Simulation summary

crystal	symmetry	system	theory	remark	result	observed
Ni3Si4	R-3m	-	SevenNet-l3i5 (machine-learned potential)	-	volume per atom 12.9 Å³ per atom	-
cubic Ti6PtAu	Pm-3, No. 200	point defect Pd_Au, on 1 of 4 sublattice sites	r2SCAN	-	substitution energy 0.17 eV	-
RbSe	P31m	K substituting for Rb (site 1 of 2), 1 in 18	r2SCAN	-	substitution energy -0.01 eV	-
hexagonal Li2ZnSi(0001)	P63/mmc, No. 194	thickness t = 4.1 Å	rVV10	-	computed energy band gap 0.00 eV	-
orthorhombic MgCd7Ga	Fmm2, No. 42	-	PBEsol	-	formation enthalpy -0.01 eV/atom	-
monoclinic Ga2Ti2O7	P21/c, No. 14	-	WC	doubtful: it includes the strain energy of another functional's geometry	formation enthalpy -2.53 eV/atom	-
monoclinic PbCuF4(010)	C2/m, No. 12	thickness t = 11.5 Å	PBEsol	-	γ_surf 0.32 J m-2	-
tetragonal Mn2Au3Al(110)	P4mm, No. 99	thickness t = 4.8 Å	optB88-vdW	doubtful: it includes the strain energy of another functional's geometry	γ_surf 1.19 J m-2	-
orthorhombic WHg2TlF6(001)	Immm, No. 71	thickness t = 9.7 Å	PBEsol	-	computed energy band gap 0.00 eV	-
trigonal SrMg2As2(10-11)	P-3m1, No. 164	thickness t = 13.5 Å	r2SCAN	-	valence band maximum below the vacuum level 3.95 eV	-
rhombohedral Na2AgSbCl6	R3, No. 146	point defect O_i^{×}, relative to the pure elements, supercell of 40 atoms	PBEsol	-	defect formation enthalpy ΔH_f 0.65 eV	-
MgSnSb	P1	-	LDA	-	computed E_LUMO − E_HOMO 0.000 eV	-
monoclinic ScAg3P2O8	C2/m, No. 12	-	HSE06	-	formation enthalpy -2.03 eV/atom	-
hexagonal Ti3SiGe2	P63/mmc, No. 194	point defect V_Si^{×}, 36 atoms per supercell	PBEsol	-	density of states N(E) averaged over approximately E_F ± 0.4 eV 0.492 states/eV per atom	-
orthorhombic Y3GeC	Cmcm, No. 63	-	LDA	-	density of states N(E) averaged over approximately E_F ± 0.4 eV 0.766 states/eV per atom	-
triclinic Sn6As2Se3S	P-1, No. 2	-	r2SCAN	-	density of states N(E) averaged over approximately E_F ± 0.4 eV 0.382 states/eV per atom	-
Ga3AlSb2As2	Amm2	-	LDA	doubtful: it includes the strain energy of another functional's geometry	mixing energy relative to Ga3AlSb4 and Ga3AlAs4 in the Amm2 structure 32.26 meV per atom	-
FeGe2	-	(100)-cut slab, ~9 Å thick, outermost Ge replaced by Si	HSE06	doubtful	work function Φ 4.84 eV	-
hexagonal Nb3Te4	P63/m, No. 176	-	r2SCAN	-	volume per atom 26.4 Å³ per atom	volume = 25.69 Å³/atom (diffraction)
monoclinic Sc3AlO6	C2/m, No. 12	point defect Ti_Sc (5-fold site), on 1 of 12 sublattice sites	optPBE-vdW	-	computed E_LUMO − E_HOMO 0.677 eV	-
orthorhombic Nb2WMoSi8	Cmm2, No. 35	point defect V_Nb^{×} (site 1 of 2), 36 atoms per supercell	HSE06	-	density of states N(E) averaged over approximately E_F ± 0.4 eV 0.236 states/eV per atom	-
rhombohedral SnGe3S2Se2(11-20)	R3m, No. 160	thickness t = 5.9 Å	r2SCAN	-	computed energy band gap 0.62 eV	-
trigonal SrLaCu2As2	P-3m1, No. 164	point defect Ba_Sr, on 1 of 4 sublattice sites	PBEsol	-	substitution energy 0.25 eV	-
Co4NiAl3	Cmmm	-	PBEsol	-	avg. distance from Ni to its 8 NNs 2.429 angstrom	-